Simulation summary

Ti₂AgIn in P4mm, under uniaxial strain of +1% in the [100] direction by LDA → DOS within ~0.2 eV of EF 0.946 states/eV per atom, average band velocity magnitude at EF 2.694 10⁵ m/s, strain-induced change in total energy -1.274 meV per atom, uniaxial stress (tension positive) -1.667 GPa
trigonal Te in P3121, -1.5% biaxial strain in the (11-20) plane by PET-MAD-S 1.6+D3(BJ) (machine-learned potential) → V/N 34.4 Å³ per atom; vs experiment: unstrained Te (P3121): volume 33.99 Å³/atom (diffraction)
Pb₂AlTaO₆ in P4/mmm, (001)-plane biaxial strain: +1% by PBE → cell length a 4.026 Å, cell parameter along the c axis 7.843 Å, volumetric mass density 9.381 g/cc, mean nearest-neighbour distance 2.110 Å, shortest Pb–X distance (X in the first shell) 2.633 Å, longest Pb–X distance (X = first-shell neighbor) 3.001 Å
Au8WSSe6 in P3m1, on the lattice of In8WSSe6 by LDA → calculated bandgap energy 0.00 eV
Sc₂RuBiO₆ in R3 by MACE-MPA-0 (machine-learned potential) → V/N 12.9 Å³ per atom
InGaS₃ in R3c, shear strain of +3% between the [112̄0] and [11̄00] directions by PBE → strain-induced change in total energy 1.284 meV per atom, τ_shear 0.650 GPa
Li₂CuW₂O₈ in P1̄ by PET-OMat-S (machine-learned potential) → V/N 11.4 Å³ per atom; vs experiment: volume 10.64 Å³/atom (diffraction)
Pd₃Nb₂Se₈ in Pbam, (010)-plane biaxial strain: -2.4% by PBE → electron effective mass 0.45 mₑ
Ti₂NbCo₈Cu in Pmm2 by r2SCAN → formation enthalpy -0.02 eV per atom
CuO in P4₂/mmc, (001)-plane biaxial strain: +2.4% by PBEsol → calculated bandgap energy 0.00 eV
ZnCdSn2O6 in R3 by GW (G0W0@PBE) → calculated bandgap energy 2.55 eV
SrZrO3 in Cmcm, -2.25% biaxial strain in the (001) plane by rigid-ion Morse (force field) → strain-induced change in total energy 15.05 meV per atom, average in-plane stress (tensile positive) -7.948 GPa
ordered GaP₀.₂As₀.₈ in R3m, (0001)-plane biaxial strain: +1.5% by GFN1-xTB (tight binding) → strain-induced change in total energy 3.887 meV per atom, average in-plane stress (tensile positive) 1.731 GPa
PbTeO₃ in P2₁/m, under uniaxial strain of +1% in the [010] direction by PBEsol (remark: doubtful) → electron effective mass 0.91 mₑ
AgAl₃ in P4/mmm by PET-OMat-S (machine-learned potential) → minimum optical phonon frequency ω_min at the Γ point (imaginary modes negative) 68.55 cm⁻¹
ordered Sn₀.₅Ge₀.₅C₃ in P4̄2m by PBE → volumetric mass density 5.710 g/cc, mean nearest-neighbour distance 1.773 Å, cell length a 4.143 Å, cell parameter along the c axis 4.463 Å, C-site bond length averaged over the 4 nearest neighbours 1.800 Å
ordered Zr₀.₇₅Hf₀.₂₅O₂ in I4̄2m by PBEsol → electron effective mass 0.79 mₑ
BiSb in P6₃/mmc by TPSS (remark: doubtful) → DOS within ~0.2 eV of EF 0.450 states/eV per atom
HfRuCoNi in F4̄3m by PBEsol → formation enthalpy -0.13 eV per atom
Mn₃PtNi₂Sb₃ in P3m1, biaxially strained by -3% in the (0001) plane, cell otherwise fixed by AM05 → DOS within ~0.2 eV of EF 0.232 states/eV per atom, spin polarisation near the Fermi level 87.09 %, maximum site-projected spin moment 3.531 μB
A15 Nb₃Al in Pm3̄n, (001)-plane biaxial strain: -3% by PBEsol → DOS within ~0.2 eV of EF 1.190 states/eV per atom, strain-induced change in total energy 26.97 meV per atom, average in-plane stress (tensile positive) -10.25 GPa
C, sheet, +3% biaxial strain in its plane by PBEsol (remark: doubtful) → electron work function 4.55 eV
CsCl-type VMn by WC → c44 97.41 GPa, Poisson's ratio (Voigt–Reuss–Hill average) 0.292, polycrystalline P-wave velocity 7.646 km s⁻¹, isotropic aggregate VS 4.143 km s⁻¹, Debye temperature ΘD from the average sound velocity 609.6 K
CsCl-type VFe by LDA → net magnetic moment μ 0.35 μ_B/atom; vs experiment: saturation moment per atom 0.41 μB (saturation magnetisation)
PbSnSe2 in R-3m by r2SCAN → cell length a 4.312 Å, cell parameter along the c axis 21.14 Å, volumetric mass density 7.078 g/cc, mean nearest-neighbour distance 3.034 Å, shortest Sn–X distance (X in the first shell) 3.018 Å, longest Sn–X distance (X = first-shell neighbor) 3.018 Å
K₂LiVS₄ in Fddd, (001)-plane biaxial strain: -1% by PBEsol → V/N 24.6 Å³ per atom
ZrSSe, nanosheet by LDA (remark: doubtful) → conduction band minimum below the vacuum level 5.39 eV
PbZnSSe in P4/mmm, at 4 GPa by SevenNet-l3i5 (machine-learned potential) → V/N 22.2 Å³ per atom
Mo₆GaAs in Pm3̄, fixed Mo₆GaSb cell by PBE → DOS within ~0.2 eV of EF 0.513 states/eV per atom
Li₂Si₂O₅ in Ccc2 by PBEsol → formation enthalpy -2.71 eV per atom; vs experiment: formation enthalpy -2560 kJ/mol (powder, 298.15 K, hydrofluoric acid solution calorimetry)
rock-salt ZrS by r2SCAN → DOS within ~0.2 eV of EF 0.594 states/eV per atom, average band velocity magnitude at EF 8.667 10⁵ m/s
CoNi₃Si₈ in Pmmm, under uniaxial strain of +2.4% in the [001] direction by MACE-MPA-0 (machine-learned potential) → strain-induced change in total energy 3.846 meV per atom, uniaxial stress (tension positive) 3.857 GPa